Simulation summary

Compound, Space group, System, Functional, Remark, Result, expt.
Fe4Ti2SiGe, "P4/mmm, #123", 1/1 superlattice, HSE06, -, density 7.659 g/cm³; mean distance to the nearest neighbour 2.447 Å; lattice constant a 4.006 Å; lattice constant c 5.672 Å; mean distance from Ge to its 8 nearest neighbours 2.468 Å; mean distance from Si to its 8 nearest neighbours 2.440 Å, -
MgCdTe2, "P4/mmm, #123", 1/1 superlattice, r2SCAN, -, density 5.946 g/cm³; mean distance to the nearest neighbour 3.013 Å; lattice constant a 4.261 Å; lattice constant c 6.030 Å; mean distance from Cd to its 6 nearest neighbours 3.013 Å; mean distance from Mg to its 6 nearest neighbours 3.013 Å, -
LaAg2Pb2, "I4/mmm, #139", -, r2SCAN, -, density 9.620 g/cm³; mean distance to the nearest neighbour 2.987 Å; lattice constant a 4.608 Å; lattice constant c 12.50 Å; mean distance from Pb to its 5 nearest neighbours 2.858 Å, -
Li2MnCl4, "Cmmm, #65", -, PBEsol, -, density 2.618 g/cm³; mean distance to the nearest neighbour 2.511 Å; lattice constant a 7.215 Å; lattice constant b 10.26 Å; lattice constant c 3.608 Å; mean distance from Cl to its 4 nearest neighbours 2.535 Å, -
manganese tungsten oxide (MnWO4), "P2/c, #13", -, HSE06, not the ground state, density 7.219 g/cm³; mean distance to the nearest neighbour 1.876 Å; lattice constant a 4.829 Å; lattice constant b 5.792 Å; lattice constant c 4.981 Å; β of the conventional cell 91.14 °, "density = 7.2 g/cm³, a = 4.83, b = 5.76, c = 4.994 Å (X-ray diffraction, on the paper's own axes)"
CsScO2, "R-3m, #166", -, PBEsol, -, density 5.517 g/cm³; mean distance to the nearest neighbour 2.379 Å; lattice constant a 3.312 Å; lattice constant c 19.94 Å; mean distance from Sc to its 6 nearest neighbours 2.180 Å, -
CuNiO2, "P-4m2, #115", 2/2 superlattice, r2SCAN, -, density 6.296 g/cm³; mean distance to the nearest neighbour 1.893 Å; lattice constant a 2.833 Å; lattice constant c 10.14 Å; mean distance from Cu to its 4 nearest neighbours 1.927 Å; mean distance from Ni to its 4 nearest neighbours 1.875 Å, -
ScTiRuCo, "P4mm, #99", -, r2SCAN, -, density 7.023 g/cm³; mean distance to the nearest neighbour 2.650 Å; lattice constant a 3.094 Å; lattice constant c 6.242 Å; mean distance from Ti to its 14 nearest neighbours 2.827 Å, -
Mo3W3Si2, "R-3, #148", 2/2 superlattice, r2SCAN, -, density 12.65 g/cm³; mean distance to the nearest neighbour 2.512 Å; lattice constant a 6.927 Å; lattice constant c 16.98 Å; mean distance from Mo to its 14 nearest neighbours 2.848 Å; mean distance from W to its 14 nearest neighbours 2.846 Å, -
Sc4SbAsS2, R-3m, 1 + 1 superlattice, r2SCAN, -, density 4.530 g/cm³; mean distance to the nearest neighbour 2.691 Å; lattice constant a 3.835 Å; lattice constant c 38.05 Å; mean distance from Sb to its 6 nearest neighbours 2.880 Å; mean distance from As to its 6 nearest neighbours 2.691 Å, -
HfZrSn2S8, P2/m, 1 + 1 superlattice, r2SCAN+D3(BJ), -, density 4.608 g/cm³; mean distance to the nearest neighbour 2.548 Å; lattice constant a 6.384 Å; lattice constant b 3.642 Å; lattice constant c 11.84 Å; β of the conventional cell 91.15 °, -
Sr4NiCo3, "Pmm2, #25", -, PBEsol, -, density 4.940 g/cm³; mean distance to the nearest neighbour 2.595 Å; lattice constant a 4.044 Å; lattice constant b 4.525 Å; lattice constant c 10.76 Å; mean distance from Sr to its 7 nearest neighbours 3.190 Å, -
InIr5, "P-3m1, #164", -, r2SCAN, -, density 19.72 g/cm³; mean distance to the nearest neighbour 2.730 Å; lattice constant a 2.792 Å; lattice constant c 13.42 Å; mean distance from Ir to its 12 nearest neighbours 2.767 Å, -
WZ gallium monoarsenide, -, -, r2SCAN, doubtful, density 5.280 g/cm³, "GaAs (cubic, F-43m): density = 5.35 g/cm³"
HfScRu, "Pmmm, #47", 1/1 superlattice, r2SCAN, -, density 9.589 g/cm³; mean distance to the nearest neighbour 2.828 Å; lattice constant a 4.569 Å; lattice constant b 4.588 Å; lattice constant c 10.72 Å; mean distance from Hf to its 8 nearest neighbours 2.978 Å, -
Rh6FeIr, P-6m2, 1 + 1 superlattice, PBEsol, -, density 13.38 g/cm³; mean distance to the nearest neighbour 2.650 Å; lattice constant a 5.367 Å; lattice constant c 4.305 Å; mean distance from Ir to its 12 nearest neighbours 2.666 Å; mean distance from Fe to its 12 nearest neighbours 2.667 Å, -
TaSeS, "R3m, #160", 2/2 superlattice, r2SCAN+D3(BJ), -, density 7.815 g/cm³; mean distance to the nearest neighbour 2.530 Å; lattice constant a 3.383 Å; lattice constant c 37.55 Å; mean distance from Se to its 3 nearest neighbours 2.579 Å; mean distance from S to its 3 nearest neighbours 2.482 Å, -
HfTiIr2, "Pmmm, #47", 3/3 superlattice, r2SCAN, -, density 15.77 g/cm³; mean distance to the nearest neighbour 2.715 Å; lattice constant a 3.583 Å; lattice constant b 4.247 Å; lattice constant c 12.68 Å; mean distance from Hf to its 12 nearest neighbours 2.891 Å, -
CsRbH2Te2, P21/m, 2 + 2 superlattice, HSE06, -, density 3.404 g/cm³; mean distance to the nearest neighbour 2.240 Å; lattice constant a 5.147 Å; lattice constant b 5.910 Å; lattice constant c 15.37 Å; β of the conventional cell 97.05 °, -
Hf2Ru2SiGe, "P-6m2, #187", 2/2 superlattice, r2SCAN, -, density 11.26 g/cm³; mean distance to the nearest neighbour 2.598 Å; lattice constant a 4.248 Å; lattice constant c 12.46 Å; mean distance from Ge to its 3 nearest neighbours 2.453 Å; mean distance from Si to its 3 nearest neighbours 2.453 Å, -
HfScNb2, "Cmm2, #35", -, r2SCAN, -, density 8.297 g/cm³; mean distance to the nearest neighbour 2.811 Å; lattice constant a 3.402 Å; lattice constant b 5.010 Å; lattice constant c 9.611 Å; mean distance from Sc to its 14 nearest neighbours 3.270 Å, -
Cs2SnGeI6, "R3m, #160", 2/2 superlattice, PBEsol, -, density 4.712 g/cm³; mean distance to the nearest neighbour 3.200 Å; lattice constant a 8.461 Å; lattice constant c 41.56 Å; mean distance from Ge to its 3 nearest neighbours 2.912 Å; mean distance from Sn to its 3 nearest neighbours 3.041 Å, -
silver(I) dicyanamide (AgC2N3), "Cmcm, #63", -, HSE06+D3, -, density 3.116 g/cm³; mean distance to the nearest neighbour 1.329 Å; lattice constant c 16.13 Å; mean distance from Ag to its 2 nearest neighbours 2.038 Å, -
Cd2In2BiSbSe2, "Pm, #6", 1/1 superlattice, r2SCAN, -, density 5.932 g/cm³; mean distance to the nearest neighbour 2.724 Å; lattice constant a 7.807 Å; lattice constant b 4.556 Å; lattice constant c 7.876 Å; β of the conventional cell 109.5 °, -
LaFePdSb2, P4/nmm, -, r2SCAN, -, density 8.538 g/cm³; mean distance to the nearest neighbour 2.714 Å; lattice constant a 4.572 Å; lattice constant c 10.14 Å; mean distance from Fe to its 5 nearest neighbours 2.532 Å, -
PdAg4, "Immm, #71", -, r2SCAN, -, density 10.68 g/cm³; mean distance to the nearest neighbour 2.835 Å; lattice constant a 2.887 Å; lattice constant b 4.035 Å; lattice constant c 14.37 Å; mean distance from Ag to its 12 nearest neighbours 2.875 Å, -
Ni2Al3, "I4/mmm, #139", -, r2SCAN, -, density 5.284 g/cm³; mean distance to the nearest neighbour 2.459 Å; lattice constant a 2.970 Å; lattice constant c 14.13 Å; mean distance from Ni to its 14 nearest neighbours 2.690 Å, Ni2Al3 (P-3m1): density = 4.9 g/cm³
Pb2SeS, "P4/mmm, #123", 1/1 superlattice, PBEsol, -, density 8.051 g/cm³; mean distance to the nearest neighbour 3.002 Å; lattice constant a 4.249 Å; lattice constant c 6.004 Å; mean distance from Se to its 6 nearest neighbours 3.003 Å; mean distance from S to its 6 nearest neighbours 3.003 Å, -
TlRbLi2Se2, P4mm, -, PBEsol, -, density 5.139 g/cm³; mean distance to the nearest neighbour 2.812 Å; lattice constant a 4.427 Å; lattice constant c 7.612 Å; mean distance from Se to its 4 nearest neighbours 2.592 Å, -
BeHgGe2As4, "I-4, #82", -, HSE06, -, density 6.075 g/cm³; mean distance to the nearest neighbour 2.369 Å; lattice constant a 5.652 Å; lattice constant c 11.20 Å; mean distance from Ge to its 4 nearest neighbours 2.448 Å, -
barium dicarbide (BaC2), "C2/m, #12", -, HSE06, -, density 3.837 g/cm³; mean distance to the nearest neighbour 1.818 Å; lattice constant a 8.061 Å; lattice constant b 4.394 Å; lattice constant c 8.296 Å; β of the conventional cell 108.1 °, "BaC2 (tetragonal, I4/mmm): density = 3.895 g/cm³ (X-ray)"
MnZnMo2O8, "P2, #3", 1/1 superlattice, r2SCAN, -, density 5.497 g/cm³; mean distance to the nearest neighbour 1.864 Å; lattice constant a 4.716 Å; lattice constant b 5.737 Å; lattice constant c 4.916 Å; β of the conventional cell 90.22 °, -